Simulation summary

Crystal & Space group & System & Functional & Remark & Result & experimental value \\
\hline
c-boron nitride & - & at 10 GPa & PBEsol & - & lattice constant a 3.578 Å; volumetric mass density 3.598 g cm⁻³; average nearest-neighbour interatomic distance 1.549 Å; smallest first-neighbour distance of boron 1.549 Å; maximum first-shell bond length around boron 1.549 Å; volume change -2.441 % & BN (cubic (fcc), F-43m) at ambient pressure: a = 3.615 Å; BN (cubic, F-43m) at ambient pressure: density = 3.48 g/cm³ (theoretical full density) \\
GaBP$_2$ & R3m & - & PBEsol & - & lattice constant a 3.509 Å; lattice constant c 17.58 Å; volumetric mass density 3.786 g cm⁻³; average nearest-neighbour interatomic distance 2.068 Å & - \\
Li$_2$CuSb & F$\bar{4}$3m & +1% strain applied along the [111] axis & PBEsol & - & lattice constant a 6.271 Å; volumetric mass density 5.366 g cm⁻³; average nearest-neighbour interatomic distance 2.708 Å; smallest first-neighbour distance of copper 2.707 Å; maximum first-shell bond length around copper 2.739 Å; mean transverse strain ε$_{trans}$ -0.096 % & - \\
NiB & Cmcm & -1.6% biaxial strain in the (100) plane & PBEsol & - & lattice constant a 2.950 Å; unit cell dimension b 7.185 Å; lattice constant c 2.920 Å; volumetric mass density 7.459 g cm⁻³; average nearest-neighbour interatomic distance 1.904 Å; smallest first-neighbour distance of boron 1.763 Å & NiB (Cmcm): a = 2.925, b = 7.396, c = 2.966 Å (diffraction, on the paper's own axes); unstrained NiB (CrB type, Cmcm): density = 7.13 g/cm³ \\
wurtzite cadmium(II) selenide & P6$_3$mc & at 1 GPa & PBEsol & - & lattice constant a 4.281 Å; lattice constant c 6.990 Å; volumetric mass density 5.729 g cm⁻³; average nearest-neighbour interatomic distance 2.620 Å; smallest first-neighbour distance of cadmium 2.620 Å; maximum first-shell bond length around cadmium 2.625 Å & CdSe (hexagonal, P63mc) at ambient pressure: a = 4.3, c = 7.011 Å (297 K); CdSe (wurtzite, P63mc) at ambient pressure: density = 5.6738 g/cm³ (298 K, X-ray density) \\
marcasite iron disulphide & - & -1.5% strain applied along the [001] axis & PBEsol & - & lattice constant a 4.397 Å; unit cell dimension b 5.345 Å; lattice constant c 3.296 Å; volumetric mass density 5.143 g cm⁻³; average nearest-neighbour interatomic distance 2.196 Å; smallest first-neighbour distance of iron 2.196 Å & FeS2 (Pnnm): a = 4.445, b = 5.425, c = 3.386 Å (diffraction, on the paper's own axes); unstrained FeS2 (marcasite, Pnnm): density = 4.9 g/cm³ (mineral specific gravity) \\
TaW$_3$ & Cmmm & - & PBEsol & - & lattice constant a 3.178 Å; unit cell dimension b 4.507 Å; lattice constant c 8.986 Å; volumetric mass density 18.90 g cm⁻³; average nearest-neighbour interatomic distance 2.726 Å & - \\
zinc-blende boron monophosphide & F$\bar{4}$3m & -0.5% strain applied along the [111] axis & PBEsol & - & lattice constant a 4.517 Å; volumetric mass density 3.012 g cm⁻³; average nearest-neighbour interatomic distance 1.951 Å; smallest first-neighbour distance of boron 1.951 Å; maximum first-shell bond length around boron 1.957 Å; mean transverse strain ε$_{trans}$ 0.049 % & unstrained BP (sphalerite, F-43m): density = 2.97 g/cm³ (theoretical (X-ray) density); unstrained BP (zinc blende, F-43m): a = 4.538 Å (single crystal, 100 K, single-crystal XRD) \\
zinc-blende ZnSe & - & - & PBEsol & - & lattice constant a 5.638 Å; volumetric mass density 5.350 g cm⁻³; average nearest-neighbour interatomic distance 2.441 Å & a = 5.671 Å (300 K), density = 5.262 g/cm³ (cubic, single crystal, 298 K) \\
AlB2-type tantalum diboride & P6/mmm & - & PBEsol & - & lattice constant a 3.085 Å; lattice constant c 3.286 Å; volumetric mass density 12.42 g cm⁻³; average nearest-neighbour interatomic distance 1.995 Å; smallest first-neighbour distance of tantalum 2.423 Å; maximum first-shell bond length around tantalum 2.423 Å & a = 3.088 Å (AlB2 type, X-ray diffraction), density = 12.6 g/cm³ (298 K) \\
NaTlO$_2$ & R$\bar{3}$m & - & r²SCAN & - & lattice constant a 3.369 Å; lattice constant c 16.39 Å; volumetric mass density 8.021 g cm⁻³; average nearest-neighbour interatomic distance 2.343 Å & a = 3.35, c = 16.5 Å (α-NaFeO2 type) \\
CaCd2P2 & P-3m1 & -1.2% biaxial strain in the (0001) plane & PBEsol & - & lattice constant a 4.201 Å; lattice constant c 6.990 Å; volumetric mass density 5.081 g cm⁻³; average nearest-neighbour interatomic distance 2.652 Å; smallest first-neighbour distance of phosphorus 2.579 Å; maximum first-shell bond length around phosphorus 2.941 Å & unstrained CaCd2P2 (CaAl2Si2 type, P-3m1): density = 4.87 g/cm³ (X-ray density, X-ray diffraction); unstrained CaCd2P2 (P-3m1): a = 4.277, c = 7.031 Å (diffraction) \\
LaIrSi$_3$ & I4mm & -1% (001) biaxial strain & PBEsol & - & lattice constant a 4.212 Å; lattice constant c 9.890 Å; volumetric mass density 7.861 g cm⁻³; average nearest-neighbour interatomic distance 2.516 Å; smallest first-neighbour distance of silicon 2.371 Å; maximum first-shell bond length around silicon 2.577 Å & unstrained LaIrSi3 (I4mm): a = 4.278, c = 9.83 Å (diffraction) \\
ferroelectric LiNbO3 & R3c & at 8 GPa & PBEsol & - & lattice constant a 5.023 Å; lattice constant c 13.59 Å; volumetric mass density 4.962 g cm⁻³; average nearest-neighbour interatomic distance 1.895 Å; smallest first-neighbour distance of lithium 1.968 Å; maximum first-shell bond length around lithium 2.180 Å & LiNbO3 (R3c) at ambient pressure: a = 5.152, c = 13.834 Å (powder XRD), density = 4.7 g/cm³ (single crystal, trigonal 3m) \\
chalcopyrite copper gallium disulfide & I$\bar{4}$2d & - & PBEsol & - & lattice constant a 5.283 Å; lattice constant c 10.48 Å; volumetric mass density 4.482 g cm⁻³; average nearest-neighbour interatomic distance 2.276 Å & a = 5.36 Å (298 K), density = 4.35 g/cm³ (gallite, calculated from X-ray cell) \\
lithium borocarbide (LiBC) & P6$_3$/mmc & - & PBEsol & - & lattice constant a 2.740 Å; lattice constant c 6.949 Å; volumetric mass density 2.187 g cm⁻³; average nearest-neighbour interatomic distance 1.838 Å; smallest first-neighbour distance of lithium 2.350 Å; maximum first-shell bond length around lithium 2.350 Å & a = 2.75, c = 7.054 Å (Rietveld refinement of powder diffraction) \\
rutile ruthenium oxide & - & +2% (001) biaxial strain & PBEsol & - & lattice constant a 4.555 Å; lattice constant c 3.044 Å; volumetric mass density 6.997 g cm⁻³; average nearest-neighbour interatomic distance 1.958 Å; smallest first-neighbour distance of ruthenium 1.958 Å; maximum first-shell bond length around ruthenium 1.978 Å & unstrained RuO2 (P42/mnm): a = 4.49, c = 3.106 Å; unstrained RuO2 (tetragonal, P42/mnm): density = 6.97 g/cm³ (relative density) \\
AlH3 & R-3c & - & PBEsol & doubtful & lattice constant a 4.312 Å & a = 4.449, c = 11.804 Å (powder) \\
α-quartz silicon dioxide & - & +1% (0001) biaxial strain & PBEsol & - & lattice constant a 5.008 Å; lattice constant c 5.446 Å; volumetric mass density 2.530 g cm⁻³; average nearest-neighbour interatomic distance 1.621 Å; smallest first-neighbour distance of silicon 1.621 Å; maximum first-shell bond length around silicon 1.624 Å & unstrained SiO2 (alpha quartz, P3121): a = 4.913, c = 5.405 Å (298 K, X-ray powder diffraction); unstrained SiO2 (β-quartz (low-temperature form, trigonal), P3121): density = 2.65 g/cm³ (293 K) \\
tetragonal TlInSe2 & I4/mcm & - & PBEsol & - & lattice constant a 7.987 Å; lattice constant c 6.814 Å; volumetric mass density 7.290 g cm⁻³; average nearest-neighbour interatomic distance 2.817 Å & a = 8.075 Å, density = 7.18 g/cm³ (tetragonal, single crystal, 293 K) \\
NiAs-type SnCu & P6$_3$/mmc & - & r²SCAN & - & lattice constant a 4.143 Å; lattice constant c 5.004 Å; volumetric mass density 8.135 g cm⁻³; average nearest-neighbour interatomic distance 2.601 Å & a = 4.19, c = 5.08 Å (NiAs type) \\
Au$_5$Sn & R32 & +2.4% strain applied along the [0001] axis & PBEsol & - & lattice constant a 5.028 Å; lattice constant c 14.82 Å; volumetric mass density 16.95 g cm⁻³; average nearest-neighbour interatomic distance 2.883 Å; smallest first-neighbour distance of tin 2.904 Å; maximum first-shell bond length around tin 2.991 Å & unstrained Au5Sn (ζ', R32): density = 16300 kg/m³, or 16.3 g/cm³; unstrained Au5Sn (R32): a = 5.092, c = 14.333 Å (diffraction) \\
Cd$_2$STe & P$\bar{4}$m2 & - & PBEsol & - & lattice constant a 4.370 Å; lattice constant c 6.141 Å; volumetric mass density 5.446 g cm⁻³; average nearest-neighbour interatomic distance 2.621 Å & - \\
rock-salt CaSe & Fm-3m & - & PBEsol & - & lattice constant a 5.862 Å; volumetric mass density 3.925 g cm⁻³; average nearest-neighbour interatomic distance 2.931 Å; smallest first-neighbour distance of selenium 2.931 Å; maximum first-shell bond length around selenium 2.931 Å & a = 5.91 Å (host lattice for dilute Eu2+ doping), density = 3.8 g/cm³ \\
loellingite iron diarsenide & - & - & PBEsol & - & lattice constant a 5.249 Å; unit cell dimension b 5.914 Å; lattice constant c 2.842 Å; volumetric mass density 7.744 g cm⁻³; average nearest-neighbour interatomic distance 2.328 Å; smallest first-neighbour distance of arsenic 2.328 Å & a = 5.301, b = 5.986, c = 2.882 Å (diffraction, on the paper's own axes), density = 7.4 g/cm³ (loellingite) \\
α-LiFeO2-type lithium indate & - & - & PBEsol & - & lattice constant a 4.327 Å; lattice constant c 9.253 Å; volumetric mass density 5.896 g cm⁻³; average nearest-neighbour interatomic distance 2.168 Å & a = 4.316, c = 9.347 Å (tetragonal, α-LiFeO2 type, X-ray diffraction) \\
InAlN$_2$ & R3m & - & PBEsol & - & lattice constant a 3.298 Å; lattice constant c 16.37 Å; volumetric mass density 5.485 g cm⁻³; average nearest-neighbour interatomic distance 1.951 Å; smallest first-neighbour distance of aluminum 1.862 Å; maximum first-shell bond length around aluminum 1.983 Å & - \\
CsCl-type caesium bromide & - & at 2 GPa & PBEsol & - & lattice constant a 4.111 Å; volumetric mass density 5.086 g cm⁻³; average nearest-neighbour interatomic distance 3.560 Å; smallest first-neighbour distance of bromine 3.560 Å; maximum first-shell bond length around bromine 3.560 Å; volume change -9.284 % & CsBr (Pm-3m) at ambient pressure: density = 4.456 g/cm³ (single crystal, 298 K); CsBr (cubic CsCl type, Pm-3m) at ambient pressure: a = 4.29 Å (quoted experimental value) \\
alpha-diplatinum silicide & - & - & PBEsol & - & lattice constant a 3.929 Å; lattice constant c 5.947 Å; volumetric mass density 15.13 g cm⁻³; average nearest-neighbour interatomic distance 2.464 Å; smallest first-neighbour distance of platinum 2.464 Å; maximum first-shell bond length around platinum 2.974 Å & a = 3.93, c = 5.91 Å (tetragonal), density = 16.268 g/cm³ (X-ray) \\
caesium chloride (CsCl) & R$\bar{3}$m & - & PBEsol & - & lattice constant a 5.756 Å; lattice constant c 7.054 Å; volumetric mass density 4.143 g cm⁻³; average nearest-neighbour interatomic distance 3.525 Å; mean nearest-neighbour (NN) distance of cesium for a coordination number of 8 3.526 Å & CsCl (phase not stated): density = 3.988 g/cm³ (cubic) \\
4H-Ag & P63/mmc & -1.5% biaxial strain in the (0001) plane & PBEsol & - & lattice constant a 2.811 Å; lattice constant c 9.555 Å; volumetric mass density 10.96 g cm⁻³; average nearest-neighbour interatomic distance 2.811 Å; smallest first-neighbour distance of silver 2.811 Å; maximum first-shell bond length around silver 2.888 Å & unstrained Ag (Fm-3m): density = 10.52 g/cm³ (given as specific gravity); unstrained Ag (P63/mmc): a = 2.886, c = 10 Å (diffraction) \\
alpha-MoB2 & P6/mmm & at 8 GPa & PBEsol & - & lattice constant a 2.997 Å; lattice constant c 3.248 Å; volumetric mass density 7.728 g cm⁻³; average nearest-neighbour interatomic distance 1.944 Å; smallest first-neighbour distance of molybdenum 2.373 Å; maximum first-shell bond length around molybdenum 2.373 Å & MoB2 (AlB2 type, P6/mmm) at ambient pressure: density = 7.78 g/cm³ (X-ray density); MoB2 (P6/mmm) at ambient pressure: a = 3.039 Å (powder, 300 K, X-ray diffraction) \\